Calculated properties

Formula	Symmetry	System	expt.	Method	Remark	Result
rhombohedral neodymium oxide (Nd₂O₃)	R3̄, No. 148	-	Nd2O3 (P-3m1): band gap = 4.8 eV (optical spectra)	HSE06	4f levels left out	theoretical energy gap 5.1 eV
monoclinic V₁₂CuAg₁₁F₇₂	P2/m, No. 10	-	-	r²SCAN	-	V/N 15 A^3/atom
monoclinic ordered PdGa₀.₅Al₀.₅Ge₂Ir₂Te₃	P2₁, No. 4	-	-	r²SCAN+rVV10	-	net magnetization 0.0 μ_B/atom
Y2N	R-3m	-	-	r²SCAN+rVV10	-	V/N 21 A^3/atom
tetragonal ordered Ta₀.₈Nb₀.₂Re	I4/mmm, No. 139	species: O2	-	r²SCAN	-	energy release (−ΔE) on reactive uptake of O₂ 7.90 eV per molecule; first-step gravimetric O₂ capacity 8.7 %
tetragonal Cd₂SiS₄	I4̄, No. 82	-	-	r²SCAN+rVV10	-	mass density 3.99 g/cm³; formation energy ΔE_cp relative to the most competing phases 19 meV per atom; E_coh 3.60 eV per atom
tetragonal V₇CsO₁₆	P4̄, No. 81	-	-	r²SCAN	the magnetic order is undecided	maximum magnetic moment on an individual atom 0.80 Bohr magnetons; magnetisation μ_0M 0.10 T; absolute DOS spin polarization at E_F 57 %; FM stabilisation energy against the most favourable competing order 2.5 meV per magnetic atom
Sc16PoTe8S15	Cmm2	-	-	HSEsol	-	theoretical band gap in the presence of spin-orbit coupling 1.22 eV; mass density 4.10 g/cm³; formation energy ΔE_cp relative to the most competing phases 41 meV per atom
tetragonal CuCa₂O₂I₂	P4/mcc, No. 124	-	-	r²SCAN+U+rVV10	-	sliding barrier ΔE_slide 0.36 meV/Å²; sliding energy barrier (higher value if there are two interlayer gaps) 0.36 meV/Å²
hexagonal AlPt₆Si₂	P6̄2m, No. 189	(112̄1) slab	-	r²SCAN	-	surface energy γ 1.4 J m⁻²
rhombohedral Pd₃Ni₁₃B	R3̄m, No. 166	-	-	r²SCAN	-	bulk elastic modulus 201 GPa
triclinic MgCu₃Ba₆Li₇Ge₄Si₂S₂₄	P1, No. 1	phosphorus replacing sulfur	-	the study of a defect (r²SCAN, along one configuration coordinate)	-	Huang-Rhys factor of the defect 9.4